Compound; Symmetry; Case; Functional; Remark; Result; lab value
CsCl-type KI; -; biaxial ε∥ = +2.4%, (110) plane; DFT (PBEsol); without LO-TO splitting; highest phonon wavenumber at q = 0 (without LO–TO splitting) 80 cm⁻¹; KI (Fm-3m): highest zone-centre phonon = 101 cm⁻¹ (film, far-infrared transmission)
Ca2NiAlO5; Ima2; -; DFT (r2SCAN); -; magnetization M 0.11 μB/atom; -